Formula  Space group  Method  Remark  Result  measured
ZnBa3ON2  P4/mmm, no. 123  r²SCAN  -  calculated least direct gap slope with log volume 3.10 eV; hydrostatic bulk modulus 62.5 GPa  -
C14H12N2O2  Pc, no. 7  r²SCAN+rVV10  -  calculated least direct gap slope with log volume -0.61 eV; hydrostatic bulk modulus 10.9 GPa  -
SbAsTe3  Pnma, no. 62  r²SCAN+rVV10  -  calculated least direct gap slope with log volume 2.03 eV; hydrostatic bulk modulus 23.4 GPa  -
SrBr2  P4/n  r²SCAN+rVV10  -  calculated least direct gap slope with log volume -1.28 eV; hydrostatic bulk modulus 27.1 GPa  -
ordered SnTe0.25S0.75  Pm, no. 6  r²SCAN+rVV10  -  calculated least direct gap slope with log volume 2.02 eV; hydrostatic bulk modulus 29.2 GPa  -
InZrF5  C2/c  r²SCAN  -  calculated least direct gap slope with log volume 1.16 eV; hydrostatic bulk modulus 10.0 GPa  -
La2SiO4CN2  P21/c, no. 14  r²SCAN  -  calculated least direct gap slope with log volume -3.59 eV; hydrostatic bulk modulus 93.0 GPa  -
WMnZn2O6  R3, no. 146  r²SCAN+U  -  calculated least direct gap slope with log volume 6.02 eV; log moment slope with log volume 0.12; hydrostatic bulk modulus 145 GPa  -
weberite lead pyroantimonate  Ima2, no. 46  r²SCAN  -  calculated least direct gap slope with log volume -2.35 eV; hydrostatic bulk modulus 126 GPa  -
YCN2F  P21/m, no. 11  r²SCAN  -  calculated least direct gap slope with log volume 1.85 eV; hydrostatic bulk modulus 74.2 GPa  -
Mg2SnSiP4  I-4  r²SCAN  -  calculated least direct gap slope with log volume 1.73 eV; hydrostatic bulk modulus 70.2 GPa  -
Al2Te3  Cc  r²SCAN+rVV10  -  calculated least direct gap slope with log volume 0.25 eV; hydrostatic bulk modulus 29.3 GPa  -
MoIn6O12  R-3, no. 148  r²SCAN  -  calculated least direct gap slope with log volume -3.12 eV; hydrostatic bulk modulus 172 GPa  -
SrAu2S4O16  C2/m, no. 12  r²SCAN  -  calculated least direct gap slope with log volume -0.12 eV; hydrostatic bulk modulus 17.0 GPa  -
V2AgTlO6  C2/c, no. 15  r²SCAN  -  calculated least direct gap slope with log volume 2.42 eV; hydrostatic bulk modulus 43.2 GPa  -
Ca4Ti4O11  Pm  r²SCAN+U  -  calculated least direct gap slope with log volume 5.01 eV; log moment slope with log volume 4.39; hydrostatic bulk modulus 142 GPa  -
BeNaB3O6  Pna21, no. 33  r²SCAN  -  calculated least direct gap slope with log volume -2.79 eV; hydrostatic bulk modulus 28.1 GPa  -
GaHo3S6  Cmc21, no. 36  r²SCAN  4f levels left out  calculated least direct gap slope with log volume 2.52 eV; hydrostatic bulk modulus 71.8 GPa  -
Eu(SCN)2 (europium(II) thiocyanate)  C2/c, no. 15  r²SCAN  -  calculated least direct gap slope with log volume 1.77 eV; log moment slope with log volume -0.01; hydrostatic bulk modulus 27.0 GPa  -
NiZnP2O7  P-1, no. 2  r²SCAN+U  -  calculated least direct gap slope with log volume -4.90 eV; log moment slope with log volume -0.02; hydrostatic bulk modulus 78.7 GPa  -
BS (boron monosulfide)  R3m, no. 160  r²SCAN+rVV10  -  calculated least direct gap slope with log volume 2.80 eV; hydrostatic bulk modulus 32.1 GPa  BS (rhombohedral r-BS, R-3m): bulk modulus = 42.2 GPa (powder, 300 K, synchrotron X-ray diffraction in diamond anvil cell)
Rb3BP2  C2/c, no. 15  r²SCAN+rVV10  -  calculated least direct gap slope with log volume -0.34 eV; hydrostatic bulk modulus 19.9 GPa  -
BaGa2O4 (barium gallate)  P6322, no. 182  r²SCAN  -  calculated least direct gap slope with log volume -1.51 eV; hydrostatic bulk modulus 86.7 GPa  -
Ni2CoP2O8  P21, no. 4  r²SCAN+U  -  calculated least direct gap slope with log volume 0.83 eV; log moment slope with log volume 0.04; hydrostatic bulk modulus 105 GPa  -
Co2Mn3FeP6O24  P1, no. 1  r²SCAN+U  -  calculated least direct gap slope with log volume -1.03 eV; log moment slope with log volume 0.21; hydrostatic bulk modulus 147 GPa  -
AgBa2F8  Immm, no. 71  r²SCAN  -  calculated least direct gap slope with log volume 1.33 eV; log moment slope with log volume 0.10; hydrostatic bulk modulus 46.8 GPa  -
Cu2SrSiS4  I-42m, no. 121  r²SCAN  -  calculated least direct gap slope with log volume 5.24 eV; hydrostatic bulk modulus 58.4 GPa  -
InYK2Cl6  R3, no. 146  r²SCAN+rVV10  -  calculated least direct gap slope with log volume 5.50 eV; hydrostatic bulk modulus 14.0 GPa  -
SnTiAg2S4  Pmn21, no. 31  r²SCAN  -  calculated least direct gap slope with log volume -1.76 eV; hydrostatic bulk modulus 36.6 GPa  -
MoMnSe4  P-6m2, no. 187  r²SCAN+rVV10  -  calculated least direct gap slope with log volume 0.54 eV; log moment slope with log volume 0.39; hydrostatic bulk modulus 34.2 GPa  -
SnBrCl  Pnma, no. 62  r²SCAN+rVV10  -  calculated least direct gap slope with log volume 0.62 eV; hydrostatic bulk modulus 17.0 GPa  -
Ag2W2O7 (silver pyrotungstate)  P-1, no. 2  r²SCAN  -  calculated least direct gap slope with log volume 1.34 eV; hydrostatic bulk modulus 55.6 GPa  -